Task: estimate the r2SCAN result for YPdCd (space group F-43m) (remark: doubtful).
Answer: mean density of states in a window of roughly ±0.2 eV centred on EF 0.553 states/eV per atom

Task: estimate the PBEsol result for a sheet of HfTiSe2Te2 (remark: doubtful).
Answer: work function φ 4.93 eV

Experimentally, unstrained TiH2 (Fm-3m) has a volume of 7.25 Å³/atom (diffraction).
Task: estimate the PET-OMat-S (machine-learned potential) result for delta-titanium hydride (-2.25% biaxial strain in the (110) plane).
Answer: mean atomic volume 7.1 A^3/atom

Q: What does PBE+U give for TaNbO5 (space group Cmcm)?
A: The mean atomic volume is 19.2 A^3/atom.

Task: estimate the PBE+U result for Rb2Na4Ni2O5 (space group P4_2/mnm).
Answer: magnetization M 0.00 Bohr magnetons per atom

Q: What does PBE0@PBE give for InGaAl2O6 (space group Cm) (+0.75% biaxial strain in the (010) plane)?
A: The computed direct gap Eg,dir is 5.250 eV.

As measured, unstrained TiO2 (P42/mnm) has a volume of 10.41 Å³/atom (diffraction).
Q: What does r2SCAN give for rutile (titanium dioxide) (-3% biaxial strain in the (001) plane)?
A: The mean atomic volume is 10.0 A^3/atom.

Q: What does PBEsol+D3 give for Ga2TeSe (space group R3m) (-2.25% biaxial strain in the (0001) plane)?
A: The mean atomic volume is 26.1 A^3/atom.

Q: What does PBEsol give for GeSi5 (space group Pmma)?
A: The computed band-gap energy is 0.44 eV.

Measurements on Ni (Fm-3m) find an ordered moment of 0.6 μB (fcc, for Ni, 0 K, neutron diffraction), a transverse speed of sound of 3000 m/s (298 K) and a Debye temperature of 450 K (calorimetric, low-temperature limit).
Q: What does PBEsol give for nickel (Ni)?
A: The highest spin magnetic moment among all atomic sites is 0.616 μ_B, the polycrystalline shear wave velocity is 3.354 km/s and the Debye temperature ΘD from the average sound velocity is 511.3 K.

Q: What does PET-MAD-S 1.6 (machine-learned potential) give for WO3 (space group Pm-3m)?
A: The wavenumber of the lowest-lying optical phonon at the Brillouin zone centre (negative if imaginary) is -248.5 1/cm.

Task: estimate the PET-OMAD-S (machine-learned potential) result for CaN2 (space group I4/mmm) (remark: without LO-TO splitting).
Answer: ω_max(Γ) 1563 1/cm

Q: What does PBE give for sodium indate (NaInO2) (space group R-3m)?
A: The crystal density is 4.455 g/cm³, the average distance from each atom to its closest neighbor is 2.156 angstrom, the lattice parameter along the a axis is 3.356 angstrom, the lattice constant c is 19.47 angstrom and the average of the 2 shortest interatomic distances from the Na site is 2.130 angstrom.

Task: estimate the CHGNet 0.3.0 (machine-learned potential) result for Ba2TiMoO6 (space group Fm-3m).
Answer: mean atomic volume 13.7 A^3/atom

Q: What does r2SCAN give for Mn2Rh2SbPb3 (space group Pm)?
A: The mean density of states in a window of roughly ±0.4 eV centred on EF is 0.504 states/eV per atom and the highest spin magnetic moment among all atomic sites is 3.944 μ_B.

Task: estimate the PBEsol result for Mo6Al7 (space group R-3m) (+0.8% uniaxial strain along [11-20]).
Answer: mean density of states in a window of roughly ±0.4 eV centred on EF 0.566 states/eV per atom, total energy per atom referenced to zero strain 0.785 meV per atom and tension-positive uniaxial stress 2.243 GPa

In experiments on unstrained Cs2SnGeBr6 (alloy, Pm-3m), the band gap is 1.9 eV (diffuse reflectance).
Q: What does LDA give for Cs2SnGeBr6 (space group P4/mmm) (+1.5% shear strain between [100] and [001])?
A: The computed band-gap energy is 0.00 eV.

Q: What does r2SCAN give for Li3Ag3Sn2 (space group Pmm2)?
A: The formation energy is -0.24 eV atom⁻¹.

Q: What does PBE give for Hf2Zr5N7 (space group R-3m) (-0.75% biaxial strain in the (0001) plane)?
A: The mean density of states in a window of roughly ±0.4 eV centred on EF is 0.327 states/eV per atom, the total energy per atom referenced to zero strain is 2.004 meV per atom and the mean in-plane stress (negative in compression) is -3.387 GPa.

Task: estimate the PBE result for CoAgSi2 (space group Pmn21) (on the lattice of CoAgGe2).
Answer: average distance from each atom to its closest neighbor 2.399 angstrom and avg. 1NN shell distance (Si site) 2.293 angstrom

Q: What does HSE06 give for tungsten triselenide (WSe3) (space group P2_1/c)?
A: The computed band-gap energy is 0.80 eV.

Q: What does LDA give for Ge3Si3P8 (space group C2)?
A: The mean density of states in a window of roughly ±0.4 eV centred on EF is 0.274 states/eV per atom.

Q: What does r2SCAN give for Sb2AlAs3 (space group I-4m2)?
A: The mean atomic volume is 28.4 A^3/atom.

Task: estimate the PBE result for Al4PN3 (space group P-43m) (on the lattice of Ga4PN3).
Answer: wavenumber of the lowest-lying optical phonon at the Brillouin zone centre (negative if imaginary) 235.4 1/cm